DFT results

Task: estimate the r2SCANh result for Re replacing Si (ReSi) in zircon-type HfSiO4 (Re doping level: 12.5%) (remark: doubtful: the run may have ended in a false, metastable or unconverged electronic or spin state).
Answer: calculated maximum gap around the Fermi energy 2.641 eV, calculated electronic gap between occupied and empty levels 1.249 eV, total spin magnetic moment of the cell 1 μ_B and highest spin moment of any atom 0.467 μ_B
When undoped HfSiO4 (amorphous) is measured, the band gap is 6.0 eV.

Task: estimate the MS-PBEl result for YLuSc2O6 [R3].
Answer: calculated maximum gap around the Fermi energy 5.044 eV and calculated electronic gap between occupied and empty levels 5.044 eV

Q: What does r2SCAN+D3(BJ) give for alpha-PbO [P4/nmm]?
A: The calculated maximum gap around the Fermi energy is 1.563 eV and the calculated electronic gap between occupied and empty levels is 1.563 eV.
Experimentally, it has a band gap of 1.9 eV (litharge (α, tetragonal)).

Q: What does HISS give for a neutral Cd vacancy defect (VCd) (site 3 of 6) in MgCd6S3Te4 [R3m] (simulation box of 42 atoms) (remark: doubtful: the moment doesn't fit the electron count, so bands are partly filled on this k-mesh)?
A: The calculated maximum gap around the Fermi energy is 0.780 eV, the calculated electronic gap between occupied and empty levels is 0.000 eV, the total spin magnetic moment of the cell is 1 μ_B and the highest spin moment of any atom is 0.146 μ_B.

Task: estimate the HSE06+D3(BJ) result for Br replacing S (BrS) (site 1 of 2) in Pt2S2SeTe [P21/m] (1 out of 8).
Answer: calculated maximum gap around the Fermi energy 0.234 eV and calculated electronic gap between occupied and empty levels 0.000 eV

Task: estimate the LDA result for Cd replacing Mg (CdMg) (site 1 of 2) in MgHgS2 [P1] (1 out of 8).
Answer: calculated maximum gap around the Fermi energy 0.747 eV and calculated electronic gap between occupied and empty levels 0.747 eV

Q: What does HSE06 give for Cs2BaThS4 [P2/m]?
A: The calculated maximum gap around the Fermi energy is 3.030 eV and the calculated electronic gap between occupied and empty levels is 3.030 eV.

Q: What does HSE06 give for Ga replacing Si (GaSi) in BaSiSe3 [C2/m] (1 out of 8)?
A: The calculated maximum gap around the Fermi energy is 2.939 eV and the calculated electronic gap between occupied and empty levels is 0.000 eV.

Q: What does DD-RSH-CAM give for CsClF6 [R-3m]?
A: The calculated maximum gap around the Fermi energy is 6.822 eV and the calculated electronic gap between occupied and empty levels is 6.822 eV.

Task: estimate the HSE06 result for Ca replacing Sr (CaSr) in Sr2H3NO6 [P-62m] (1 out of 4).
Answer: calculated maximum gap around the Fermi energy 4.724 eV and calculated electronic gap between occupied and empty levels 4.724 eV

Q: What does HSE06 give for Tl2Sn2S3 [C2/c]?
A: The calculated maximum gap around the Fermi energy is 1.271 eV and the calculated electronic gap between occupied and empty levels is 1.271 eV.

Task: estimate the r²SCAN result for Mo replacing Al (MoAl) in normal spinel MgAl2O4 (1 out of 16) (remark: doubtful).
Answer: calculated maximum gap around the Fermi energy 2.726 eV

Q: What does CAM-B3LYP give for Nb6Mn3O11 [P-3m1] (remark: not the ground state)?
A: The calculated maximum gap around the Fermi energy is 4.109 eV, the calculated electronic gap between occupied and empty levels is 4.109 eV and the highest spin moment of any atom is 4.409 μ_B.

Q: What does MS1 give for Rh replacing Ga (RhGa) in InGaZnO4 [R3m] (1 out of 4)?
A: The calculated maximum gap around the Fermi energy is 0.930 eV and the calculated electronic gap between occupied and empty levels is 0.930 eV.
As measured, undoped InGaZnO4 (R-3m) has a band gap of 3.27 eV (powder, optical gap).

Task: estimate the LDA result for a neutral Ni vacancy defect (VNi) (next to 6 S) in a sheet of Ni2SeS3 (simulation box of 36 atoms) (remark: doubtful: the result may owe much to the strain of another method's geometry).
Answer: calculated maximum gap around the Fermi energy 0.218 eV and calculated electronic gap between occupied and empty levels 0.218 eV

Q: What does HSE06 give for Hf replacing Ba (HfBa) in cubic BaZrO3 [Pm-3m] (1 out of 8) (remark: doubtful: the moment doesn't fit the electron count, so bands are partly filled on this k-mesh)?
A: The calculated maximum gap around the Fermi energy is 3.679 eV, the calculated electronic gap between occupied and empty levels is 0.000 eV, the total spin magnetic moment of the cell is 1 μ_B and the highest spin moment of any atom is 0.322 μ_B.
Experiment gives undoped BaZrO3 (Pm-3m) a band gap of 5.02 eV (powder, diffuse reflectance).

Task: estimate the HSE06 result for Al replacing Pb (AlPb) (site 1 of 2) in PbCdSe2 [C2/m] (1 out of 12).
Answer: calculated maximum gap around the Fermi energy 1.027 eV and calculated electronic gap between occupied and empty levels 0.000 eV

Task: estimate the N12-SX result for Cr replacing Cu (CrCu) (site 1 of 2) in kesterite Cu2ZnSnSe4 [I-4] (1 out of 8).
Answer: calculated maximum gap around the Fermi energy 0.388 eV, calculated electronic gap between occupied and empty levels 0.042 eV, total spin magnetic moment of the cell 4.998 μ_B and highest spin moment of any atom 3.901 μ_B
In the lab, undoped Cu2ZnSnSe4 (I-4) shows a band gap of 1.0 eV (direct).

Q: What does HSE06 give for Si7C4Ge3 [R3]?
A: The calculated maximum gap around the Fermi energy is 1.225 eV and the calculated electronic gap between occupied and empty levels is 1.225 eV.

Q: What does AK13 give for Rh replacing Si (RhSi) (site 2 of 2) in SiSe2 [P21/c] (1 out of 8)?
A: The calculated maximum gap around the Fermi energy is 0.744 eV and the calculated electronic gap between occupied and empty levels is 0.000 eV.
In experiments on undoped SiSe2 (phase not stated), the band gap is 2.4 eV.

Task: estimate the SCAN+rVV10 result for PbCdI4 [C2/m].
Answer: calculated maximum gap around the Fermi energy 2.335 eV and calculated electronic gap between occupied and empty levels 2.335 eV

Q: What does GGA-PBEsol give for Br replacing S (BrS) (site 1 of 4) in YInGeS4 [P21] (1 out of 16) (remark: doubtful)?
A: The calculated maximum gap around the Fermi energy is 0.406 eV.

Task: estimate the HSE06 result for Li5CrCl8 [Cmmm].
Answer: calculated maximum gap around the Fermi energy 4.203 eV, calculated electronic gap between occupied and empty levels 4.203 eV and highest spin moment of any atom 2.967 μ_B

Task: estimate the TASK result for Ir replacing Ga (IrGa) in Ga2S2Te [I41md] (1 out of 12).
Answer: calculated maximum gap around the Fermi energy 1.058 eV and calculated electronic gap between occupied and empty levels 0.630 eV

Q: What does HLE17 give for a neutral Br vacancy defect (VBr) in CsCdCl2Br [P4/mmm] (simulation box of 40 atoms)?
A: The calculated maximum gap around the Fermi energy is 2.440 eV and the calculated electronic gap between occupied and empty levels is 0.000 eV.

Q: What does HSE06 give for Se replacing P (SeP) in HgAsP [R3m] (1 out of 16)?
A: The calculated maximum gap around the Fermi energy is 0.259 eV.

Task: estimate the r²SCAN result for UPdCu4 [F-43m].
Answer: calculated maximum gap around the Fermi energy 0.215 eV and calculated electronic gap between occupied and empty levels 0.215 eV

Q: What does GGA-PBEsol give for Hf replacing W (HfW) in hexagonal WO3 [P6/mmm] (Hf doping level: 11.1%) (remark: doubtful: the cells may be in different spin or electronic states, so their differences needn't come from the stated change)?
A: The calculated maximum gap around the Fermi energy is 0.709 eV.
As measured, WO3 (hexagonal, P6/mmm) has a band gap of 2.74 eV (nanostructure, UV-vis diffuse reflectance).

Q: What does r2SCAN0 give for vanadium replacing Mo in CaMoO4 [I41/amd] (1 out of 6)?
A: The calculated maximum gap around the Fermi energy is 3.888 eV, the calculated electronic gap between occupied and empty levels is 1.970 eV, the total spin magnetic moment of the cell is 1 μ_B and the highest spin moment of any atom is 0.295 μ_B.
Experimentally, undoped CaMoO4 (tetragonal scheelite, I41/a) has a band gap of 3.79 eV (powder, UV-vis diffuse reflectance).

Q: What does HSE06 give for As replacing P (AsP) in Rb2K2HgP2 [R-3m] (1 out of 8)?
A: The calculated maximum gap around the Fermi energy is 1.471 eV and the calculated electronic gap between occupied and empty levels is 1.471 eV.

Q: What does B1WC give for Ir substituting for Cd in zinc-blende CdS [F-43m] (1 in 16)?
A: The calculated maximum gap around the Fermi energy is 1.109 eV, the calculated electronic gap between occupied and empty levels is 1.109 eV, the total spin magnetic moment of the cell is 3 μ_B and the highest spin moment of any atom is 1.796 μ_B.
In the lab, undoped CdS (zincblende, F-43m) shows a band gap of 2.46 eV (300 K, direct).

Task: estimate the r2SCANh result for a neutral Se interstitial in Hg3Zn5S5Se3 [P3m1] (48-atom cell).
Answer: calculated maximum gap around the Fermi energy 0.977 eV and calculated electronic gap between occupied and empty levels 0.977 eV